HSE06 gives Hg₄SSeTe₂ (I4̄2m, #121) an atomic volume of 31 Å³ per atom.
optB86b-vdW gives Sr₆SeSTe₄ (C2/m, #12) (remark: doubtful: it includes the strain energy of another functional's geometry) an enthalpy of formation of -1.9 eV atom⁻¹.
PBEsol gives antiperovskite Co₄N (uniaxially strained by -1% along [111]) a net magnetic moment μ of 1.2 Bohr magnetons per atom.
HSE06 gives LiCuInAlTe₄ (I4̄, #82) (uniaxially strained by +3% along [110]) a calculated VBM–CBM gap of 2.1 eV.
PBEsol predicts that Sc2B2O4SeS (Cm) has an atomic volume of 16 Å³ per atom.
r2SCAN gives HfTiCN (I4₁md, #109) an intrinsic resistivity at 300 K of 19 μΩ·cm.
rVV10 gives CdAl₂S₄ (R3̄m, #166) (remark: without LO-TO splitting) a top zone-centre optical mode of 558 cm-1. When CdAl2S4 (I-4) is measured, the highest zone-centre phonon is 446.9 cm⁻¹ (single crystal, Raman scattering at room temperature).
MACE-MPA-0 (machine-learned potential) predicts that CaAl₂C₂ (P3̄m1, #164) (-3.6% isotropic strain within the (0001) plane) has an atomic volume of 12 Å³ per atom.
HISS gives Mg₅S₂Te₃ (I4̄m2, #119) a calculated VBM–CBM gap of 3.5 eV.
PET-OMat-S (machine-learned potential) predicts that In₂Ga₃Sb₅ (Imm2, #44) has a lowest zone-centre optic mode frequency (negative when imaginary) of 36.02 cm-1, an isotropic average of the lattice thermal conductivity tensor at 300 K of 8.163 W m-1 K-1 and a directionally averaged lattice thermal conductivity at 300 K without isotope scattering of 8.215 W m-1 K-1.
PBEsol gives TiPdGeSi (Pmn21) an atomic volume of 16 Å³ per atom.
PET-MAD-S 1.6 (machine-learned potential) predicts that SbGa₂NAs₂ (Imm2, #44) (remark: doubtful: it relaxed to a cell whose proportions differ from the given one's by over 8%) has an enthalpy of formation of 0.1 eV atom⁻¹.
WC gives TiPtPd (P4/nmm) a D(E) averaged from about 0.2 eV below to about 0.2 eV above EF of 0.613 states/eV per atom.
LC-ωPBE predicts that NaLi₂MoF₆ (R3̄, #148) (uniaxially strained by +3% along [0001]) has a net magnetic moment μ of 0.3 Bohr magnetons per atom.
r2SCAN gives Ge₅Si₂C (Cmm2, #35) a calculated VBM–CBM gap of 0.0 eV.
r2SCAN predicts that Pb₃Sn₂Se₄Te (R3m, #160) ([0001], [11̄00] shear strain component = +6.75%) has a calculated min. direct gap of 0.318 eV.